Relaxed structures from a DFT study of InSb (F-43m) with Se on 3.12% of the Sb sites (4.5×10²⁰ cm⁻³); periodic array of neutral dopants, at the undoped r2SCAN+rVV10 lattice

They can include metastable forms, forms that only their symmetry keeps from distorting, and reference structures, such as a clean host or a free molecule. Many lattices were held, and may come from another functional.

A doped cell (32 In, 31 Sb and 1 Se atoms), relaxed in r2SCAN on the undoped crystal's lattice:
64
Lattice="13.0415 0 0 0 13.0415 0 0 0 13.0415" pbc="T T T"
In 6.529 0.003 0.011
In 3.247 3.261 0.013
In 6.519 6.523 0.001
In 13.039 6.513 0.01
In 3.261 9.781 0
In 9.78 9.794 0.014
Sb 8.167 1.645 1.65
Sb 4.885 4.893 1.631
Sb 11.396 4.876 1.649
Sb 1.632 8.147 1.631
Sb 8.149 8.156 1.632
Sb 4.896 11.41 1.631
Sb 1.612 1.617 1.65
Sb 11.425 11.431 1.651
In 9.803 0.025 3.289
In 13.019 3.241 3.287
In 6.511 3.263 3.26
In 3.253 6.513 3.266
In 9.778 6.531 3.261
In 0.002 9.772 3.259
In 6.53 9.79 3.265
In 3.27 13.04 3.26
Sb 4.889 1.632 4.893
Se 11.407 1.637 4.9
Sb 1.614 4.877 4.909
Sb 8.162 4.88 4.878
Sb 4.887 8.156 4.893
Sb 11.41 8.153 4.893
Sb 1.611 11.431 4.877
Sb 8.166 11.429 4.909
In 13.018 0.024 6.504
In 9.793 3.248 6.51
In 3.269 3.264 6.527
In 0 6.532 6.525
In 6.525 6.517 6.521
In 3.247 9.794 6.522
In 9.778 9.773 6.527
In 6.509 13.04 6.525
Sb 1.614 1.646 8.139
Sb 8.161 1.617 8.14
Sb 11.423 4.88 8.141
Sb 11.396 11.429 8.139
Sb 4.895 4.893 8.155
Sb 8.149 8.147 8.155
Sb 1.63 8.157 8.154
Sb 4.885 11.411 8.155
In 3.253 0.003 9.776
In 9.777 0 9.792
In 0 3.264 9.792
In 6.526 3.26 9.78
In 3.26 6.522 9.783
In 9.782 6.517 9.779
In 6.52 9.782 9.784
In 13.038 9.79 9.775
Sb 4.888 1.632 11.418
Sb 11.41 1.631 11.414
Sb 1.63 4.893 11.417
Sb 8.15 4.893 11.41
Sb 4.89 8.152 11.412
Sb 11.41 8.155 11.417
Sb 1.631 11.411 11.408
Sb 8.149 11.412 11.418
In 9.778 3.264 13.036
In 0.002 13.04 13.034
